Calculations on ZrVS3Se (Pm) (ε_[010] = -1.5%, uniaxial) with rVV10 yield a calculated bandgap of 0.00 eV.
Calculations on Hg7Cu (Cmmm) with HISS yield a calculated bandgap of 0.00 eV.
Calculations on urea phase I (CH4N2O) (under 2 GPa) with HISS yield a calculated bandgap of 7.63 eV. In the lab, CH4N2O (P-421m) at ambient pressure shows an optical gap of 6.18 eV (optical data).
Calculations on LiAu2Al (Fm-3m) with PBEsol yield a calculated bandgap of 0.00 eV.